Simulation summary

HSE06 gives Ti2AuC MAX phase a density of states N(E) averaged over approximately E_F ± 0.2 eV of 0.563 states/eV per atom.
evGW0@r²SCAN predicts that NaAg2GaCl6 (space group R3) (on the lattice of NaAg2InCl6) has a calculated E_g (direct) of 4.522 eV.
PBEsol gives ordered CaSi1.5Ge0.5O5 (space group P-1, no. 2) an ε(0) of 10.8.
PBEsol gives intermetallic BaNa2Mg (space group Fm-3m, no. 225) a density of states N(E) averaged over approximately E_F ± 0.2 eV of 0.980 states/eV per atom, an avg. Fermi velocity v_F of 3.492 10⁵ m/s, an arithmetic mean of the Voigt and Reuss shear moduli of 4.02 GPa, a Young's modulus (Voigt–Reuss–Hill average) of 10.94 GPa, an elastic modulus C11 of 15.41 GPa and an elastic modulus C12 of 12.04 GPa.
r2SCAN predicts that Sr2NaO2Br (space group R-3m, no. 166) has a calculated density of 3.623 g/cc, a mean nearest-neighbour distance of 2.426 Å, an a-axis lattice constant of 3.927 Å, a c of 31.94 Å and an average distance from the Na site to its 2 nearest neighbors of 2.157 Å.
rev-vdW-DF2 predicts that TlTeS (space group P1, no. 1) (biaxially strained by +1.5% in the (001) plane) has a cell volume per atom of 31.1 A^3/atom.
HSE06 gives YAu2Si2 (space group I4/mmm) (on the lattice of YFe2Si2) a density of states N(E) averaged over approximately E_F ± 0.2 eV of 0.166 states/eV per atom.
HSE06 gives ordered Sc0.5Ga0.5N (space group Pmc21, no. 26) (lattice parameters set to ScAlN2 values) a calculated E_g (direct) of 2.750 eV.
r2SCAN gives BaAg2SiSe4 (space group I222, no. 23) a cell volume per atom of 26.5 A^3/atom.
MACE-MPA-0 (machine-learned potential) gives Ba2LaAsO6 (space group C2/m, no. 12) an arithmetic mean of the Voigt and Reuss shear moduli of 54.01 GPa, a Young's modulus (Voigt–Reuss–Hill average) of 141.2 GPa, a ν_H of 0.307, an isotropic aggregate V_P of 5.536 km/s, a polycrystalline shear wave velocity of 2.920 km/s and a θ_D from elastic constants of 391.3 K.
r2SCAN predicts that ordered Sc0.6Ga0.4N (space group C2/m, no. 12) has a calculated E_g (direct) of 1.893 eV.
r2SCAN gives BaTeWO6 (space group P3, no. 143) an arithmetic mean of the Voigt and Reuss shear moduli of 17.45 GPa, a Young's modulus (Voigt–Reuss–Hill average) of 46.68 GPa, an elastic modulus C11 of 100.5 GPa, an elastic modulus C12 of 77.74 GPa and an elastic modulus C13 of 28.85 GPa.
LDA predicts that Pb2CdSe2Te (space group P-3m1, no. 164) has a calculated E_gap of 0.25 eV.
In experiments on NbTe2 (monoclinic distorted 1T, C2/m), the highest zone-centre phonon is 254.1 cm⁻¹ (Raman spectroscopy). r²SCAN+D3(BJ) gives 1T-NbTe2 (space group P-3m1, no. 164) (remark: without LO-TO splitting) a highest phonon wavenumber at q = 0 (without LO–TO splitting) of 265 1/cm.
r2SCAN predicts that Li2SiSe3 (space group Cc) has a calculated E_gap of 3.06 eV.
HSE06 predicts that NaGaSe2O8 (space group C2/m, no. 12) has a cell volume per atom of 13.5 A^3/atom.
As measured, TaGeSi (phase not stated) has a band gap of 0 eV (metallic, no gap). HISS gives TaGeSi (space group F222, no. 22) a calculated E_gap of 0.00 eV.
PBEsol gives FrAu2CuSe2 (space group C2/m) (remark: without LO-TO splitting) a highest phonon wavenumber at q = 0 (without LO–TO splitting) of 305 1/cm.
HSE06 gives GdSbO4 (space group P2/c, no. 13) a total magnetic moment per atom of 1.17 Bohr magnetons per atom.
r2SCAN predicts that ordered Sn0.25Ge0.75S0.5Se0.5 (space group R3m, no. 160) (P = 3 GPa) has a cell volume per atom of 21.7 A^3/atom.
r²SCAN-L gives CsNbOBrCl3 (space group P1, no. 1) (remark: doubtful) a hole conductivity effective mass (directional harmonic mean) of 2.807 m_e.
r²SCAN+rVV10 gives TaWS2Se2 (space group P3m1) a calculated E_gap of 0.00 eV.
HSE06 predicts that the hafnium telluride HfTe (space group Pnma, no. 62) has a formation energy from the elements of -0.80 eV per atom.
PET-OMAD-S (machine-learned potential) gives intermetallic SrGaSn3 (space group I4mm, no. 107) (remark: doubtful: this method may have relaxed the cell to another structure than the given one) a bulk modulus B_0 of 43 GPa.
HSE06 predicts that intermetallic NbCu2 (space group P6/mmm, no. 191) (lattice parameters set to NbAu2 values) has a density of states N(E) averaged over approximately E_F ± 0.2 eV of 0.266 states/eV per atom and an avg. Fermi velocity v_F of 5.234 10⁵ m/s.
vdW-DF3-opt1 gives intermetallic Pt2Ag2Zn (space group I4/mmm, no. 139) a density of states N(E) averaged over approximately E_F ± 0.2 eV of 0.297 states/eV per atom.
mBEEF gives the sodium magnesium antimonide NaMgSb (space group P4/nmm, no. 129) a formation energy from the elements of -0.57 eV per atom.
PBEsol gives intermetallic Ti2Ru (space group I4/mmm, no. 139) (remark: doubtful) a Drude ħω_p (rms average over x, y and z) of 4.650 eV.
rVV10 predicts that the vanadium chromium sulfide V2CrS6 (space group P-31m, no. 162) has a total magnetic moment per atom of 0.14 Bohr magnetons per atom.
r²SCAN+D4 predicts that Cu2HgO4 (space group I41/amd) has a formation energy from the elements of -0.54 eV per atom.
LDA gives the barium magnesium oxide Ba3MgO4 (space group Pm-3m, no. 221) a calculated E_gap of 0.47 eV.
PBEsol gives CsCdSb (space group P63/mmc) a formation energy from the elements of -0.38 eV per atom.